Computed values

According to r2SCAN+rVV10, Ti3B3N (Cmcm) has a volume of 9.4 Å³ per atom.
At the r2SCAN level, Co2O6Sr3 (#167) shows a shear modulus of 55 GPa and a Young's modulus of 145 GPa.
At the r2SCAN level, AlFe2Re (#123) shows a bulk modulus of 185 GPa.
According to r2SCAN, with faces that a learned potential relaxed and DFT didn't, Ba2V2O7 (P-1) has a formation energy of a 5 nm particle, from slabs that a learned potential relaxed and DFT didn't of -2.969 eV per atom.
According to r2SCAN, ordered TbSe0.5S0.5 (#166) has a formation energy of -2.19 eV per atom.
According to r2SCAN+rVV10, RhSiTa (#62) has a volume of 14.4 Å³ per atom. In the lab, RhSiTa (Pnma) shows a volume of 14.51 Å³/atom (diffraction).
At the r2SCAN level, the (110) surface of YAl2N3 (Cmc21) shows a surface energy of 1.77 J/m².
At the r2SCAN+rVV10 level, the (100) surface of In5Se8 (F-43m) shows an ionization energy of 5.89 eV.
At the r2SCAN level, BaO4U (#57) shows a volume of 16.2 Å³ per atom.
According to r2SCAN, HfTe31Zr32 (#8) has a theoretical band gap of 0.00 eV.
At the r2SCAN level, BaGa2Pd3 (#191) shows a density of 8.56 g/cm³, an energy above competing phases of -53 meV/atom, a cohesive energy of 4.11 eV/atom and a states at Fermi level of 0.22 per eV per atom.
According to r2SCAN+rVV10, tetradymite-type Bi2SeTe2 has an energy of the cheapest swap of two unlike atoms of 1.46 eV.
According to r2SCAN, MnPd3Cu4 (Pmm2) has a theoretical band gap of 0.00 eV.
At the r2SCAN level, CoOs3 (#194) shows a formation energy of 0.13 eV per atom.
At the r2SCAN level, La2Ga3Sn3 (Pmmm) shows a formation energy of -0.54 eV per atom.
According to r2SCAN, Au8SbZn2 (#167) has a magnetic moment of 0.00 μB per atom.
At the r2SCAN+U level, the (10-14) surface of TlFe(BO3)2 (R-3) shows an adsorption energy of H2O on a metal or metalloid ion of -1.07 eV, an adsorption energy of NH3 on a metal or metalloid ion of -1.28 eV and an adsorption energy of H2O on a metal or metalloid ion less that of NH3 of 0.21 eV.
At the PBEsol level, CaPtGe (Pnma) shows a magnetic moment of 0.00 μB per atom.
According to r2SCAN+rVV10, Ba3OTe2 (#129) has a volume of 35.8 Å³ per atom.
At the HSE06 level, LiNb2O5 (#63) shows a largest atomic moment of 0.16 μB and a magnetisation of 0.00 T.
At the r2SCAN level, the (111) surface of Y2MgCu2 (P4/mbm) shows a work function of 3.34 eV.
At the r2SCAN+rVV10 level, Y4Zr3O12 (P-1) shows a theoretical least direct gap of 4.86 eV.
According to r2SCAN+rVV10, LiScGeO4 (Pnma) has a shear modulus of 64 GPa and a Young's modulus of 159 GPa.
At the r2SCAN level, the (112) surface of Zr4PdGa (I422) shows a work function of 3.76 eV.
At the r2SCAN level, a (111)-oriented surface of eta-carbide-type Cu3OTi3 shows a surface energy of 1.89 J/m².
According to r2SCAN, Pd5Zn2As (Pbam) has a volume of 14.6 Å³ per atom.
According to PBE0, cubic Ba2CaO6W has a formation energy of -2.87 eV per atom.
At the r2SCAN+rVV10 level, Dy3ZrN4 (Cmmm) shows an elongation of the equilibrium shape of 1.02, a flatness of the equilibrium shape of 1.004, a mean surface energy of the equilibrium shape of 1.50 J/m², a formation energy of a 5 nm particle of -1.899 eV per atom and a sphericity of the equilibrium shape of 0.81.
At the r2SCAN+D4 level, C2Sc3 (#166) shows a density of 3.17 g/cm³, an energy above competing phases of 51 meV/atom and a states at Fermi level of 0.26 per eV per atom.
According to r2SCAN+rVV10, NbRhSi (#62) has a magnetic moment of 0.00 μB per atom.
At the r2SCAN level, BCuSSe (#24) shows a formation energy of -0.31 eV per atom.
According to r2SCAN+rVV10, a (110)-oriented surface of HfK2Se3 (#12) has a surface energy of 0.48 J/m².